Calculated properties

* CsIO3 [R3m]: DFT-r2SCAN computed E<sub>g</sub> (direct) 3.51 eV; vs experiment: band gap = 4.2 eV (powder)
* Mg<sub>2</sub>P<sub>2</sub>O<sub>7</sub>·2H<sub>2</sub>O [C2]: DFT-HSE06 computed E<sub>g</sub> (direct) 7.81 eV